DFT results

tetragonal Nb₄O₅ [P4₂/nmc]
functional: r²SCAN+rVV10
volume: 11.8 Å³/atom
measured: volume 11.83 Å³/atom (diffraction)

monoclinic Sb₄SiO₄(PO₄)₂(SO₄) [Cm], ISPIN = 1
functional: vdW-DF-cx
volume: 13.7 Å³/atom

tetragonal YNiAl₅ [P4/mmm]
functional: r2SCAN
volume: 17.2 Å³/atom

WCo2B4 [Immm]
functional: r2SCAN
volume: 8.1 Å³/atom

ZrTi4N [C2/c]
functional: r2SCAN
volume: 16.0 Å³/atom

orthorhombic ordered ScTe₀.₂Se₀.₈ [Immm]
functional: r2SCAN
volume: 21.4 Å³/atom

Sc2BiTe [P63/mmc]
functional: r2SCAN
volume: 26.4 Å³/atom

trigonal LaScCu₂Si₂ [P3̄m1]
functional: r2SCAN
volume: 18.4 Å³/atom

tetragonal LaNiAs₂ [I4̄m2]
functional: r2SCAN
volume: 20.5 Å³/atom

monoclinic Zr₂CuGa₃ [Cm]
functional: r2SCAN
volume: 16.8 Å³/atom

orthorhombic Nb₃GeC [Cmcm]
functional: r2SCAN
volume: 14.8 Å³/atom

monoclinic Nb₅C₄ [C2/m]
functional: r2SCAN
volume: 12.3 Å³/atom

tetragonal Zn₃BeS₄ [I4̄2m]
functional: r²SCAN+rVV10
volume: 18.0 Å³/atom

triclinic LaBi₇Zn₁₆V₈O₄₈ [P1]
functional: r2SCAN
volume: 13.0 Å³/atom

Ni8Sn7Ge(BO3)16 [R-3]
functional: r²SCAN+U
volume: 9.4 Å³/atom

BaCoO2 [P3121]
functional: HSE06
volume: 16.8 Å³/atom
measured: volume 16.62 Å³/atom (diffraction)

monoclinic In(TeO₃)F [P2₁/c]
functional: HSE06+D3
volume: 15.3 Å³/atom
measured: volume 14.35 Å³/atom (293 K, diffraction)

hexagonal Ho₆Ni₆In₆H [P6̄], ISPIN = 1
functional: r2SCAN
volume: 18.7 Å³/atom

Y3Au [Pnma]
functional: PBEsol
volume: 27.4 Å³/atom

rutile germanium(IV) oxide [P4₂/mnm]
functional: HSE06
volume: 9.3 Å³/atom
measured: volume 9.22 Å³/atom (diffraction)

Fe4AlGe [C2/m]
functional: r2SCAN
volume: 12.4 Å³/atom

Ag8ZnIn24P16Te16 [Cm], no spin
functional: r²SCAN+rVV10
volume: 28.9 Å³/atom

monoclinic Mg₈Cu₁₆H [Cm], ISPIN = 1
functional: r2SCAN
volume: 13.6 Å³/atom

Ce3In4Ge [I4/mcm]
functional: r²SCAN+rVV10
volume: 26.9 Å³/atom